Computed values

r2SCAN+rVV10 predicts that trigonal Te in P3121 (remark: without LO-TO splitting) has a top optical phonon of 137 cm⁻¹. In the lab, it shows a highest zone-centre phonon of 142 cm⁻¹ (Raman). r²SCAN predicts that ordered Ge0.25Si0.75 in Pmn21 (remark: without LO-TO splitting) has a top optical phonon of 503 cm⁻¹. As measured, Ge0.25Si0.75 (diamond-type random alloy, Fd-3m) has a highest zone-centre phonon of 502 cm⁻¹ (film, 300 K, Raman scattering). SevenNet-0 (machine-learned potential) predicts that BaSi2 in P6/mmm (remark: without LO-TO splitting) has a top optical phonon of 252 cm⁻¹. In the lab, BaSi2 (orthorhombic, Pnma) shows a highest zone-centre phonon of 486 cm⁻¹ (film, Raman microscopy). PET-MAD-S 1.6 (machine-learned potential) predicts that ScAlN2 in P4/mmm (remark: without LO-TO splitting) has a top optical phonon of 651 cm⁻¹. rVV10 gives CdI2-type MgI2 in P-3m1 (-0.8% biaxial strain in the (0001) plane) (remark: without LO-TO splitting) a top optical phonon of 253 cm⁻¹. EAM (force field) gives Fe9Pt2Co in P4/mmm (remark: without LO-TO splitting) a top optical phonon of 323 cm⁻¹. LDA gives GaP (on the lattice of InP) (remark: without LO-TO splitting) a top optical phonon of 284 cm⁻¹. When unstrained GaP (zinc blende, F-43m) is measured, the highest zone-centre phonon is 367 cm⁻¹ (Raman spectroscopy). MACE-MPA-0 (machine-learned potential) predicts that Mn2PCl in P-6m2 (remark: without LO-TO splitting) has a top optical phonon of 318 cm⁻¹. PBE gives CaTiO2Te in P3m1 (+4.5% shear strain between [0001] and [1-100]) (remark: without LO-TO splitting) a top optical phonon of 550 cm⁻¹. PBE predicts that MgCdGa4O8 in F-43m (+1% biaxial strain in the (001) plane) (remark: without LO-TO splitting) has a top optical phonon of 701 cm⁻¹. PBE gives ZrTaN2 in P-6m2 (-1.5% uniaxial strain along [11-20]) (remark: without LO-TO splitting) a top optical phonon of 642 cm⁻¹. PET-OMat-S (machine-learned potential) gives LiBiCl6 in R-3 (+2% uniaxial strain along [0001], other dimensions held) (remark: without LO-TO splitting) a top optical phonon of 257 cm⁻¹. PBEsol gives Pt3S4 in Fd-3m (remark: without LO-TO splitting) a top optical phonon of 436 cm⁻¹. PBE+D3(BJ) predicts that 1T-SnSe2 (+1.5% shear strain between [1-100] and [11-20]) (remark: without LO-TO splitting) has a top optical phonon of 240 cm⁻¹. GFN1-xTB (tight binding) gives NbW2MoSe8 in Pmm2 (remark: without LO-TO splitting) a top optical phonon of 300 cm⁻¹. PET-MAD-S 1.6+D3(BJ) (machine-learned potential) predicts that ordered In0.25Ga0.75Se in P3m1 (remark: without LO-TO splitting) has a top optical phonon of 298 cm⁻¹. PBE gives Ir11Ni in P-6m2 (remark: without LO-TO splitting) a top optical phonon of 243 cm⁻¹. PET-OMAD-S (machine-learned potential) gives ordered Cd0.75Zn0.25Te in P3m1 (remark: without LO-TO splitting) a top optical phonon of 181 cm⁻¹. PBE+D3(BJ) predicts that boehmite (HAlO2) in Cmc21 (+1.6% biaxial strain in the (010) plane) (remark: without LO-TO splitting) has a top optical phonon of 3070 cm⁻¹. In experiments on unstrained HAlO2 (boehmite, orthorhombic, Cmc21), the highest zone-centre phonon is 3290 cm⁻¹ (powder, 300 K, FTIR). PBE predicts that hawleyite (CdS) (+1.5% biaxial strain in the (111) plane) (remark: without LO-TO splitting) has a top optical phonon of 211 cm⁻¹. When CdS (F-43m) is measured, the highest zone-centre phonon is 246 cm⁻¹ (film, 4.1 nm, 100 K, in situ resonant Raman). Stillinger-Weber (force field) gives Zn3SeTe2 in P3m1 (remark: without LO-TO splitting) a top optical phonon of 310 cm⁻¹. GFN1-xTB (tight binding) gives 2H-SiC (+2.4% biaxial strain in the (10-10) plane) (remark: without LO-TO splitting) a top optical phonon of 670 cm⁻¹. Experiment gives unstrained SiC (3-layer polytype, F-43m) a highest zone-centre phonon of 795 cm⁻¹ (Raman). PET-OMat-S (machine-learned potential) predicts that YScInN3 in Cm (remark: without LO-TO splitting) has a top optical phonon of 597 cm⁻¹. PBE gives ZnHgS2 in P3m1 (on the lattice of CdHgS2) (remark: without LO-TO splitting) a top optical phonon of 258 cm⁻¹.